First-principles data

SiGe (#51), (001)-plane biaxial strain: -1% | GFN1-xTB (tight binding) | V/N: 22.9 A^3/atom
B2 WMo (Pm-3m) | PBE | V/N: 16.0 A^3/atom
OsSe2 (Pnnm) | PET-OMat-S+D3(BJ) (machine-learned potential) | V/N: 18.5 A^3/atom; vs measured: OsSe2 (Pa-3): volume 17.52 Å³/atom (diffraction)
Al3N2Sb (#156) | PBEsol | V/N: 14.8 A^3/atom
Mg2Si (Fm-3m) | PET-OMAD-S (machine-learned potential) | V/N: 21.1 A^3/atom; vs measured: volume 21.22 Å³/atom (diffraction)
AgAl (#164) | PET-OMAD-S (machine-learned potential) | V/N: 16.3 A^3/atom; vs measured: AgAl (R-3m): volume 17.18 Å³/atom (diffraction)
MgAgP (F-43m) | PBEsol | V/N: 18.4 A^3/atom
IrAgNiAl3 (#99) | r2SCAN | V/N: 13.8 A^3/atom
body-centered cubic vanadium metal, (001)-plane biaxial strain: +0.5% | PBE | V/N: 13.5 A^3/atom; vs measured: unstrained V (Im-3m): volume 13.88 Å³/atom (diffraction)
Cs3NaI4 (Pm-3m) | LDA | V/N: 48.6 A^3/atom
beryllium telluride (BeTe) (#216) | PET-OMat-S (machine-learned potential) | V/N: 22.8 A^3/atom
LaCu2Si2 (#139) | PW91 | V/N: 17.3 A^3/atom
perovskite potassium zinc trifluoride | PBEsol | V/N: 13.3 A^3/atom; vs measured: volume 13.29 Å³/atom (diffraction)
c-boron nitride, (111)-plane biaxial strain: -1% | LDA | V/N: 5.6 A^3/atom; vs measured: unstrained BN (F-43m): volume 5.91 Å³/atom (diffraction)
Al2GaN3 (#139) | PBE | V/N: 8.9 A^3/atom
wurtzite CdS (P63mc) | PET-OMAD-S (machine-learned potential) | V/N: 24.8 A^3/atom; vs measured: volume 25.12 Å³/atom (diffraction)
Zn2SeTe (#115), (001)-plane biaxial strain: -3.6% | r2SCAN+D4 | V/N: 24.5 A^3/atom
Zr2RuN (#194) | PBEsol | V/N: 14.8 A^3/atom
TaNbGe (#156) | rVV10 | V/N: 18.9 A^3/atom
A15 V3Pt | SevenNet-0 (machine-learned potential) | V/N: 14.0 A^3/atom; vs measured: volume 13.95 Å³/atom (diffraction)
defect chalcopyrite HgAl2Te4 | PET-MAD-S 1.6 (machine-learned potential) | V/N: 32.9 A^3/atom
wolfram (W) (#229) | r2SCAN | V/N: 15.9 A^3/atom; vs measured: volume 15.85 Å³/atom (diffraction)
cubic zinc telluride, under uniaxial strain of +1% in the [111] direction | PET-MAD-S 1.6 (machine-learned potential) | V/N: 28.7 A^3/atom; vs measured: unstrained ZnTe (F-43m): volume 28.22 Å³/atom (diffraction)
purple plague (AuAl2) (Fm-3m) | PET-OMAD-S (machine-learned potential) | V/N: 18.0 A^3/atom; vs measured: volume 18.00 Å³/atom (diffraction)